| Compound | Space group | Theory | Volume [Å³/atom] | measured |
|---|---|---|---|---|
| monoclinic Pt3Ge | C2/m | r2SCAN | 15.4 | - |
| monoclinic Na2PdS8O26 | P2_1/c | r2SCAN | 14.1 | - |
| VMo7 | R-3m | r2SCAN | 15.3 | - |
| rhombohedral Ag2MgMn2O6 | R-3 | r²SCAN+U | 11.5 | - |
| trigonal LaCu2InO4 | P-3m1 | r2SCAN | 16.0 | - |
| Ca3Ir4In7 | C2/m | r2SCAN | 22.1 | - |
| monoclinic V2O5 (vanadium pentoxide) | C2/m | r²SCAN+rVV10 | 12.3 | volume = 12.42 Å³/atom (diffraction) |
| cubic Tl2MnCl6 | Fm-3m | r²SCAN+U+rVV10 | 24.8 | - |
| monoclinic K2Nb3O5Cl7 | C2/c | r2SCAN | 22.6 | - |
| RbYbInTe3 | Cmcm | r²SCAN+rVV10 | 36.4 | - |
| Ra2ZnN2 | I4/mmm | r2SCAN | 24.4 | - |
| Mg3RhCu2 | P4/mmm | r2SCAN | 15.1 | - |
| orthorhombic Sr2CuSi3 | Fmmm | r2SCAN | 22.6 | - |
| monoclinic Ba2CuAu6In | C2/m | r2SCAN | 25.6 | - |
| orthorhombic Cs3HoSb2 | Ibam | r²SCAN+rVV10 | 48.8 | - |
| trigonal ordered Cs1.5Rb1.5Bi | P3m1 | r²SCAN+rVV10 | 53.1 | - |
| orthorhombic HfFe5B2 | Immm | r2SCAN | 11.0 | - |
| CsNa2CuS2 | I4/mmm | r²SCAN+rVV10 | 27.2 | - |
| monoclinic KTl2LaBr6 | P2_1/c | r²SCAN+rVV10 | 36.0 | - |
| orthorhombic NbNiSb | Pnma | r2SCAN | 16.5 | - |
| tetragonal SrSc4Cu5 | P4/mmm | r2SCAN | 18.4 | - |
| monoclinic RbCuFe2Cl8 | C2/m | r²SCAN+U+rVV10 | 26.4 | - |
| SrPd4In8 | I4/mmm | r2SCAN | 20.8 | - |
| orthorhombic Cs2Co2PtSe4 | Fmmm | r²SCAN+rVV10 | 26.8 | - |